{"formula": "HgIn", "sg": "R-3m", "case": "neutral Hg vacancy, 32-atom cell, Hg-rich", "xc": "SevenNet-l3i5 (machine-learned potential)", "formation energy [eV]": 0.14}
{"formula": "CuI", "sg": "P3m1", "case": "sheet, 3 layers", "xc": "PBE+D3(BJ)+SOC", "ionisation energy [eV]": 4.39, "experimental value": "CuI (F-43m): ionisation energy 6 eV (photoemission threshold)"}
{"formula": "strontium chloride", "case": "(010) surface slab, about 13 Å thick, with fluorine in place of the outermost chlorine", "xc": "revPBE+D3(BJ)", "computed lowest direct bandgap [eV]": 5.095}
{"formula": "zinc-blende hafnium carbide", "case": "neutral C self-interstitial, 32-atom supercell", "xc": "PBEsol", "remark": "doubtful", "M_tot per cell [μ_B]": 0.179, "largest atomic spin magnetic moment [μ_B]": 0.010}
{"formula": "tetragonal SnGeO₄(100) surface", "sg": "I4̄m2", "case": "thickness t = 7.8 Å", "xc": "AM05", "computed E_gap [eV]": 1.46}
{"formula": "theta-Al2Cu", "sg": "I4/mcm", "case": "neutral Cu vacancy, 24-atom cell, Al-rich", "xc": "PBE", "formation energy [eV]": 0.56}
{"formula": "trigonal GaIn₂As₃(112̄0) surface", "sg": "P3m1", "case": "thickness t = 6.4 Å", "xc": "HSE06", "ionisation energy [eV]": 5.36}
{"formula": "trigonal WSSe", "sg": "P3̄m1", "xc": "LDA", "CBM effective mass [m₀]": 0.49}
{"formula": "rhombohedral B₂NP(112̄0) surface", "sg": "R3m", "case": "thickness t = 5.8 Å", "xc": "revPBE", "conduction band minimum below the vacuum level [eV]": 4.14}
{"formula": "trigonal Cd₃S₂Se", "sg": "P3m1", "case": "neutral Ne at an interstitial site, 54-atom supercell", "xc": "r2SCAN+D3(BJ)", "computed maximum gap around the Fermi energy [eV]": 1.178, "computed gap between the highest occupied and lowest unoccupied levels [eV]": 1.178}
{"formula": "triclinic Mg₇Ge₇C₂N₁₂", "sg": "P1̄", "case": "pair in the middle configuration", "xc": "PBEsol", "minimum distance between the two carbon atoms [Å]": 3.278}
{"formula": "orthorhombic PZT 50/50", "sg": "Pmm2", "case": "P-on-O substitution (next to 2 Zr), 16.7% P substitution", "xc": "PBEsol+U", "remark": "doubtful", "M_tot per cell [μ_B]": 0.053, "largest atomic spin magnetic moment [μ_B]": 0.021}
{"formula": "rhombohedral scandium aluminate(112̄0) surface", "sg": "R3̄", "case": "thickness t = 5.0 Å", "xc": "LDA", "ionisation energy [eV]": 6.50}
{"formula": "monoclinic Pt₄GeSi₃", "sg": "Pm", "xc": "revTPSS", "density of states within about 0.4 eV of the Fermi energy [states/eV per atom]": 0.260}
{"formula": "Ag2CO3", "sg": "P21/m", "xc": "PET-OMat-S+D3(BJ) (machine-learned potential)", "cell volume per atom [Å³/atom]": 12.5, "experimental value": "volume 12.57 Å³/atom (diffraction)"}
{"formula": "tetragonal Mo₂W₃(110) surface", "sg": "I4/mmm", "case": "thickness t = 4.4 Å", "xc": "PBEsol", "remark": "doubtful", "density of states within about 0.2 eV of the Fermi energy [states/eV per atom]": 0.969}
{"formula": "BiSb3Se4Te2", "sg": "Pm", "case": "sheet, 2 layers", "xc": "HSE06@PBE", "computed lowest direct bandgap [eV]": 1.022}
{"formula": "Li2Zn2AsP", "sg": "P-4m2", "xc": "PBEsol", "formation energy referenced to the F4̄3m phases of LiZnP and LiZnAs [meV atom⁻¹]": 4.717}
{"formula": "hexagonal MoSSe", "sg": "P6̄m2", "case": "P-on-Se substitution, substituted fraction x = 1/8", "xc": "r2SCAN+rVV10", "substitution energy [eV]": 1.42}
{"formula": "orthorhombic WTa₂Si₆(001) surface", "sg": "C222", "case": "thickness t = 19.6 Å", "xc": "r2SCAN", "E_vac − EF [eV]": 4.01}
{"formula": "hexagonal Al₃Nb₂Hf₃", "sg": "P6₃/mcm", "case": "Sc-on-Nb substitution, 12.5% Sc substitution", "xc": "AM05", "density of states within about 0.4 eV of the Fermi energy [states/eV per atom]": 0.775}
{"formula": "orthorhombic FeMgF₄(100) surface", "sg": "Cmmm", "case": "thickness t = 6.7 Å", "xc": "HSEsol", "conduction band minimum below the vacuum level [eV]": 3.51}
{"formula": "monoclinic GaAl₃Nb₂Sc₂Sb₄", "sg": "Cm", "xc": "PBE", "density of states within about 0.4 eV of the Fermi energy [states/eV per atom]": 0.422}
{"formula": "SrPtSi", "sg": "P213", "case": "(001) surface, 9.8 Å film", "xc": "PET-MAD-S 1.6 (machine-learned potential)", "γ_surf [J m-2]": 1.15}